Computed values

| Compound | Space group | Case | Method | Remark | Result | experimental value |
|---|---|---|---|---|---|---|
| cubic CuV2Se4 | Fd-3m, cubic | - | WC | - | density of states within about 0.4 eV of the Fermi level 0.770 states/eV per atom; spin polarisation near the Fermi level 84.53 %; largest spin moment on one atom 1.494 μB | - |
| Fe6PtNi | P4/mmm | -0.5% uniaxial strain along [100] | SevenNet-0 (machine-learned potential) | - | volume 12.3 Å³/atom | - |
| monoclinic InGa2N3 | Cm, monoclinic | under uniaxial strain of -3% in the [010] direction, other dimensions fixed | GFN1-xTB (tight binding) | - | energy relative to the unstrained cell 6.436 meV/atom; uniaxial stress, positive in tension -5.027 GPa | - |
| cubic In2Cu | Fm-3m, cubic | - | DFT-PBEsol | - | density of states within about 0.2 eV of the Fermi level 0.337 states/eV per atom; mean Fermi velocity 12.74 10⁵ m/s; shear modulus (Hill average) 32.03 GPa; Young's modulus (Hill average) 83.50 GPa; elastic constant C11 112.0 GPa; elastic constant C12 50.23 GPa | - |
| tetragonal Cu3Cl2Br | I4/mmm, tetragonal | - | DFT-PBE | doubtful: the gap is so narrow that the bands may be crossed or inverted | calculated smallest direct gap 1.082 eV | - |
| tetragonal Ba3Sr3Ge2S2 | P-4m2, tetragonal | - | DFT-PBE | - | volume 38.8 Å³/atom | - |
| trigonal InGa3Al2As6 | P3m1, trigonal | ε_biax = -0.5% in the (11-20) plane | DFT-r2SCAN | - | hole mass (harmonic mean over directions) 0.226 m_e; energy relative to the unstrained cell 0.590 meV/atom; mean in-plane stress, positive in tension -0.768 GPa | - |
| Re3Ru5 | Pmm2 | - | MACE-MPA-0 (machine-learned potential) | without LO-TO splitting | top optical phonon 191 cm-1 | - |
| beta-quartz silicon dioxide | - | uniaxially strained by -0.5% along [0001] | rSCAN | - | calculated smallest direct gap 6.410 eV | unstrained SiO2 (P42/mnm): optical gap 8.75 eV (single crystal, 290 K, optical absorption threshold) |
| hexagonal InAlCO | P63mc, hexagonal | - | DFT-PBEsol | - | bulk modulus 165 GPa | - |
| Co2Cu2InAl | P-6m2 | - | LDA (VWN) | - | calculated band gap 0.00 eV | - |
| KSrVO4 | Pnma | - | DFT-PBEsol | - | calculated smallest direct gap 3.770 eV | - |
| trigonal ordered ZnSe0.5Te0.5 | P3m1, trigonal | ε_biax = +2% in the (0001) plane | HSE06@PBE | - | calculated band gap 1.34 eV | unstrained ZnSe0.5Te0.5 (alloy, F-43m): band gap 2.3 eV |
| trigonal VSnSe4 | P-3m1, trigonal | - | PBE+D3(BJ) | - | spin polarisation near the Fermi level 69.77 %; largest spin moment on one atom 1.285 μB | - |
| rhombohedral FeIr | R-3m, rhombohedral | ε_biax = -3% in the (0001) plane | DFT-PBE | - | largest spin moment on one atom 2.456 μB | - |
| monoclinic Ge3Si2C7 | Cm, monoclinic | - | GFN1-xTB (tight binding) | - | density of states within about 0.4 eV of the Fermi level 0.186 states/eV per atom | - |